DFT results

Task: estimate the r2SCAN result for a statistically disordered mixed crystal of YNbxTa1−xO4 (x = 0.5) [C2/c, no. 15].
Answer: mean atomic volume 12 Å³/atom

Q: What does r2SCAN give for a statistically disordered mixed crystal of Co21Ga0.5Hf1.5B6 [Fm-3m, no. 225]?
A: The mean atomic volume is 10 Å³/atom.

Q: What does r2SCAN give for a statistically disordered mixed crystal of Y2.5Zr2.5Ge3 [P6_3/mcm, no. 193]?
A: The mean atomic volume is 22 Å³/atom.

Q: What does r2SCAN+rVV10 give for a statistically disordered mixed crystal of HgxRu1−xS (x = 0.733) [F-43m, no. 216] (remark: The cell didn't keep the structure that is given, since its atoms moved up to 1.1 Å from their sites, so its values are those of a distorted form)?
A: The mean atomic volume is 23 Å³/atom.

Task: estimate the r2SCAN result for a statistically disordered mixed crystal of Cu3As0.75Sb0.25Se4 [I-42m, no. 121].
Answer: mean atomic volume 22 Å³/atom

Q: What does r2SCAN give for SrHo2S4 [Pnma, no. 62]?
A: The mean atomic volume is 24 Å³/atom.

Q: What does r2SCAN give for ZrMo2O8 [C2/c, no. 15]?
A: The mean atomic volume is 13 Å³/atom.
As measured, it has a volume of 13.00 Å³/atom (diffraction).

Task: estimate the r2SCAN+rVV10 result for a statistically disordered mixed crystal of MgxZn1−xSe (x = 0.244) [F-43m, no. 216].
Answer: mean atomic volume 23 Å³/atom